Calculated properties

Compound & Symmetry & System & experimental value & Method & Remark & Result \\
\hline
ZrSiC2 & P3m1, no. 156 & - & - & r²SCAN & doubtful & hole effective mass (harmonic mean over directions) 0.430 m0 \\
SrRh2P2 & I4/mmm, no. 139 & - & - & LDA (VWN) & - & near-Fermi-level density of states (DOS, window half-width ≈ 0.2 eV) 0.586 states/eV per atom \\
Mo2AsB & P-6m2, no. 187 & - & - & GGA-PBE & - & near-Fermi-level density of states (DOS, window half-width ≈ 0.2 eV) 0.377 states/eV per atom; mean Fermi speed 4.350 10⁵ m/s \\
Ni3Si & Pm-3m & at 6 GPa & Ni3Si (Pm-3m) at ambient pressure: resistivity = 93 μΩ cm (293 K) & GGA-PBEsol & doubtful & electrical resistivity at 300 K 33.0 μΩ cm \\
Sr2PBr & R-3m, no. 166 & - & - & GGA-PBEsol & without LO-TO splitting & ω_max(Γ) 234 1/cm \\
2H-SnS2 & P-3m1 & -0.5% biaxial strain in the (0001) plane & - & r2SCAN+D3(BJ) & - & total energy per atom referenced to zero strain 0.712 meV atom⁻¹; average in-plane normal stress (+ tensile, − compressive) -0.836 GPa \\
Pd2AuCuSn & P3m1, no. 156 & - & - & GGA-PBEsol & - & computed band gap E_g 0.00 eV \\
RuCuTi2 & P4/mmm & - & - & revPBE & - & near-Fermi-level density of states (DOS, window half-width ≈ 0.2 eV) 0.943 states/eV per atom; mean Fermi speed 2.716 10⁵ m/s \\
indium nitride & - & 5 GPa & InN (P63mc) at ambient pressure: band gap = 0.7 eV (photoluminescence) & r2SCAN+D3(BJ) & - & computed band gap E_g 0.20 eV \\
AgScO2 & P63/mmc & - & - & r²SCAN & - & hole effective mass (harmonic mean over directions) 1.599 m0 \\
CsRbO6Br2 & R3m, no. 160 & - & - & PBEsol+D3(BJ) & doubtful: it includes the strain energy of another functional's geometry & formation energy referenced to the R3m phases of RbO3Br and CsO3Br 4.223 meV atom⁻¹ \\
rock-salt rubidium fluoride & Fm-3m, no. 225 & 2 GPa & RbF (Fm-3m) at ambient pressure: shear modulus = 12.7 GPa (single crystal, Voigt-Reuss-Hill average of single-crystal constants), C11 = 55.25 GPa (300 K); RbF (NaCl structure, Fm-3m) at ambient pressure: Young's modulus = 33.35 GPa (polycrystal, 298 K, Voigt-Reuss-Hill average of single-crystal constants, from single-crystal elastic constants), C44 = 9.25 GPa (single crystal, 298 K, adiabatic, ultrasonic); RbF (NaCl type, Fm-3m) at ambient pressure: C12 = 14 GPa (single crystal, 298 K) & GGA-PBEsol & - & G_H 15.87 GPa; polycrystalline Young's modulus (Hill) 41.94 GPa; elastic stiffness constant C11 82.78 GPa; elastic stiffness constant C12 17.18 GPa; elastic stiffness constant C44 9.31 GPa \\
B2 CuPd & Pm-3m, no. 221 & - & - & LDA & - & isotropically averaged Drude plasma energy 6.123 eV; orientation-averaged ρλ product 8.440 10⁻¹⁶ Ω m²; polycrystalline Poisson's ratio ν (Hill average) 0.374 \\
HgZn2SeTe2 & I-4m2 & - & - & HSE06@PBE & - & computed minimum direct band gap 1.066 eV \\
rubidium azide & P4/mmm, no. 123 & - & - & PET-MAD-S 1.6 (machine-learned potential) & - & lowest zone-center optical phonon frequency (negative if imaginary) 102.6 1/cm \\
Sc2GaN3 & P-3m1, no. 164 & - & - & PET-OMat-S+D3(BJ) (machine-learned potential) & - & volume 10.7 Å³/atom \\